Crystal	Space group	Method	Result	measured
C13H10N4O5	C2	SevenNet-l3i5+D3(BJ) (machine-learned potential)	atomic volume 9.6 A^3/atom	volume 9.89 Å³/atom (120 K, diffraction)
LaAgF4	P4/mmm	PET-MAD-S 1.6 (machine-learned potential)	elastic stiffness constant C44 15.19 GPa; VRH Poisson's ratio 0.349; polycrystalline longitudinal sound velocity 4.291 km s⁻¹; shear sound speed (polycrystalline) 2.068 km s⁻¹; θD^el 275.7 K	-